Calculated properties

Experimentally, Li2ZrF6 (P-31m) has a volume of 11.12 Å³/atom (diffraction). According to r2SCAN+D4, trigonal Li2ZrF6 has a volume per atom of 10.9 Å^3/atom.